DFT results

Ni4Pt2GaTe2 in No. 107
functional: r²SCAN
net spin moment: 0.0 μB per atom

NaZnBi in No. 129
functional: r²SCAN+rVV10
V/N: 25 Å^3/atom

BaB2Se4 in Cccm
functional: HSE06
computed bandgap: 2.5 eV

BiInSe2I in R3m, gap: HSE06, wavelength: 589, thickness: 500
functional: r²SCAN+rVV10 with independent particles and HSE06's gap, at long wavelengths
zero-frequency IPA refractive index n(0): 3.02
independent-particle birefringence Δn in the long-wavelength limit: 0.033

Hf2NF2 in No. 164
functional: r²SCAN+rVV10
width of the photon-energy range with indefinite permittivity: 1.70 eV
chroma √(a*² + b*²): 6
CIE 1976 lightness (L*): 78
a* (redness/greenness): -5
yellowness (b*): 2
minimum principal-axis plasma energy ħω_p,min: 0.60 eV

Hg3Zn2(CN)4Cl2 in No. 8
functional: r²SCAN
enthalpy of formation: 0.0 eV atom⁻¹

NaSnTeI in No. 25
functional: r²SCAN+rVV10
net spin moment: 0.0 μB per atom

LiBF4 in No. 20
functional: r²SCAN
enthalpy of formation: -3.2 eV atom⁻¹
experimental value: LiBF4 (P3121): formation enthalpy -1839 kJ/mol (298 K, reaction calorimetry)

Ba2MgCl6 in No. 189
functional: HSE06
computed bandgap: 4.8 eV

NaLiB12C2 in No. 6
functional: G0W0@r²SCAN
G0W0-corrected r2SCAN minimum direct band gap: 2.79 eV
direct QP gap minus fundamental QP gap (G_0W_0 from r2SCAN): 0.26 eV

Ba3NbCuAs4 in No. 11
functional: HSE06
V/N: 31 Å^3/atom

antiperovskite Ni3InC
functional: PBEsol
density: 9.01 g cm⁻³
electronic density of states at the Fermi level N(EF): 0.44 per eV per atom

rock-salt LaP in Fm-3m
functional: PBEsol, at 300 K with vibrations
atomic volume at 300 K with phonon contributions (PBEsol): 26.95 Å^3/atom
experimental value: volume 27.18 Å³/atom (diffraction)

Cu2MgSiSe4 in Pmn21
functional: r²SCAN
net spin moment: 0.0 μB per atom

BaAl2Si2O8 in No. 14
functional: r²SCAN
net spin moment: 0.0 μB per atom

PbAu2Cl8 in No. 97
functional: PBEsol, with HSE06's band energies
momentum relaxation time τm for holes: 4 fs
mobility of holes along the most favourable axis, computed using full matrix elements: 2 cm²/Vs
hole DOS effective mass from the HSE06 band structure: 5.91 m_e
μp ∥ c (uniaxial crystal): 1 cm²/Vs
magnitude of the Seebeck coefficient at a hole concentration of 10¹⁸ cm⁻³ in that model: 690 μV K⁻¹
product of the hole mobility and the 3/2 power of the relative DOS effective mass: 24 cm²/Vs

SrNiGe3 in I4mm
functional: phonons alone in r²SCAN, at 300 K
electron MFP at 300 K from r²SCAN: 8.4 nm

BiPdTe in P-3m1
functional: isotropic Eliashberg theory in PBEsol
isotropic Eliashberg Tc: 1.2 K
experimental value: BiPdTe (C2): superconducting temperature 1.2 K

Zn2Si2O3(BO3)2 in No. 4
functional: HSE06
computed minimum direct band gap: 6.00 eV

HgZnAs4 in No. 22
functional: HSE06
computed minimum direct band gap: 0.89 eV

monoclinic BaBiO3 in No. 12
functional: r²SCAN+rVV10
V/N: 16 Å^3/atom
experimental value: volume 16.51 Å³/atom (diffraction)

SbSBr in No. 59
functional: r²SCAN+D4
V/N: 29 Å^3/atom
experimental value: SbSBr (Pnma): volume 26.18 Å³/atom (diffraction)

RaBa3 in No. 221
functional: r²SCAN
density: 3.85 g cm⁻³
cohesive energy: 1.86 eV atom⁻¹
electronic density of states at the Fermi level N(EF): 1.14 per eV per atom

BiZn2O2(PO4) in No. 62
functional: HSE06, on the structure from r²SCAN, of the electrons alone, at long wavelengths
HSE06 birefringence: 0.119
refractive index n (HSE06): 1.901

RaAg2S2 in P-3m1
functional: r²SCAN
electronic contribution to the dielectric constant: 6.48
lowest optical phonon frequency: 48 1/cm
frequency of the highest optical mode at the Γ point (LO–TO splitting included): 257 1/cm
in-phase vibration frequency of Ag and its periodic replicas: 64 1/cm

TaSb in No. 194
functional: r²SCAN+rVV10
enthalpy of formation: 0.1 eV atom⁻¹

Y2SnSe in No. 166
functional: r²SCAN, for the best-conducting or the mean polarisation
lowest plasmon energy (best-conducting or mean polarization): 14.93 eV

In7Ta4F24 in No. 2
functional: r²SCAN
net spin moment: 0.0 μB per atom

KI2O5F in No. 7
functional: r²SCAN
enthalpy of formation: -0.9 eV atom⁻¹

Li2SiP2 in No. 115
functional: r²SCAN
V/N: 16 Å^3/atom

PdBe12 in No. 139
functional: r²SCAN, from the Fermi surface
average unscreened plasma frequency: 3.98 eV

YHgBi in No. 129
functional: r²SCAN+rVV10
density: 9.80 g cm⁻³
energy above the convex hull of competing phases: 127 meV per atom
cohesive energy: 3.18 eV atom⁻¹
electronic density of states at the Fermi level N(EF): 0.36 per eV per atom